Compound	Space group	Case	expt.	Functional	Remark	Result
orthorhombic Ag-Au-Cu compound AgAu2Cu5	#65	-	-	r²SCAN	-	atomic volume 13.8 Å³ per atom
rhombohedral scandium zinc aluminum oxide ScZn3AlO6	#160	-	-	HSE06	-	calculated minimum direct band gap 3.901 eV
orthorhombic La-Y-Ti compound La2YTi	#47	on the lattice of La2YSc	-	rev-vdW-DF2	-	calculated energy gap 0.00 eV
rhombohedral PbGe4S2Se3	#160	-	-	PET-OMat-S (machine-learned potential)	-	lowest optical phonon frequency at Γ (imaginary shown as negative) 31.76 1/cm
tetragonal V-Pd compound V5Pd	#123	on the lattice of Ti5Pd	-	r²SCAN	-	lowest optical phonon frequency at Γ (imaginary shown as negative) -49.88 1/cm
tetragonal BeCdGe2Bi4	#82	-	-	PBEsol	-	ΔE_f 0.25 eV/atom
Y2Ir6B	Fm-3m	-	-	SevenNet-l3i5 (machine-learned potential)	-	ΔE_f -0.62 eV/atom
cubic Y-Co-Ga compound YCo4Ga	#216	-	YCo4Ga (alloy, P6/mmm): ordered moment 0.9 μB (for Co, 293 K, neutron powder diffraction)	LDA (VWN)	-	average DOS within approximately ±0.2 eV of the Fermi level 1.509 states/eV per atom; spin polarization ratio near the Fermi energy -61.04 %; highest spin magnetic moment among all atomic sites 1.138 Bohr magnetons
monoclinic Cu-Au compound CuAu2	#12	-	-	r²SCAN	-	lowest optical phonon frequency at Γ (imaginary shown as negative) 49.85 1/cm
orthorhombic Nb-W-Mo compound NbW2Mo3	#38	-	-	LDA	-	atomic volume 15.5 Å³ per atom
tetragonal barium palladium tin silicide BaPdSnSi2	#107	-	-	HSE06	without LO-TO splitting	highest optical phonon frequency at Γ 282 1/cm
tetragonal vanadium carbide V4C	#141	-	-	PBEsol	-	average DOS within approximately ±0.2 eV of the Fermi level 0.682 states/eV per atom; C11 436.9 GPa; C12 133.5 GPa; C13 142.5 GPa; C33 403.0 GPa; C44 101.4 GPa
monoclinic Au2Ga2Se3Te	#5	-	-	SOGGA	-	ΔE_f -0.23 eV/atom
rhombohedral Cd4S2SeTe	#160	+1.5% uniaxial strain along [1-100]	-	PET-OMAD-S (machine-learned potential)	without LO-TO splitting	highest optical phonon frequency at Γ 286 1/cm
orthorhombic Nb-Ag compound Nb5Ag	#65	-	-	HSEsol	-	atomic volume 17.3 Å³ per atom
CsH2As	Amm2	-	-	r2SCAN+D3(BJ)	-	calculated energy gap 1.70 eV
rhombohedral tungsten nitride W3N2	#166	-	-	r²SCAN	-	average DOS within approximately ±0.2 eV of the Fermi level 0.452 states/eV per atom; directionally averaged bare plasma frequency 6.974 eV; unscreened plasma energy in the basal plane 8.346 eV; free-carrier plasma energy in the c direction 2.570 eV; (ρλ)_avg over directions 7.807 10⁻¹⁶ Ω m²; in-plane ρ_0 × λ (⊥ c) 5.682 10⁻¹⁶ Ω m²
tetragonal Ti-Mo-Cu-Ni compound Ti3MoCuNi	#139	-	-	PET-OMat-S (machine-learned potential)	-	frequency of the highest optical mode at Γ in the computed cell 281.5 1/cm
cubic gallium aluminum nitride GaAl3N4	#215	+1.5% biaxial strain in the (001) plane	Al0.75Ga0.25N (alloy, wurtzite, P63mc): band gap 5.25 eV (film, 300 K, deep-UV photoluminescence)	RS-DDH	-	calculated minimum direct band gap 4.827 eV
monoclinic Pb3S2BrCl	#8	-	-	LDA	-	atomic volume 28.9 Å³ per atom
Cd2STe	P-4m2	+1.2% uniaxial strain along [100]	-	PBEsol	-	atomic volume 29.3 Å³ per atom
tetragonal tantalum nitride Ta4N3	#139	+0.8% uniaxial strain along [001]	-	HSE06	without LO-TO splitting	highest optical phonon frequency at Γ 625 1/cm
CsBrF2	Pnnm	at 2 GPa	-	HSE06	-	calculated energy gap 5.23 eV
MnRh2Si	Fm-3m	-	-	SevenNet-0 (machine-learned potential)	without LO-TO splitting	highest optical phonon frequency at Γ 241 1/cm